Computed values

Compound, Space group, Case, Method, Formation energy [eV/atom], experimental value
monoclinic Cu2GeS3, "Cc, #9", -, GGA-PBEsol, -0.37, "formation enthalpy -213.7 kJ/mol (298 K, EMF with Cu4RbCl3I2 solid electrolyte)"
Fe3NiAsP, "Pmn21, #31", -, MACE-MPA-0 (machine-learned potential), -0.31, -
LaYGeI2, P2/m, -, PBE+D3(BJ), -1.45, -
LuVS6, Pm, "sheet, 1 layer", vdW-DF-C09, -1.06, -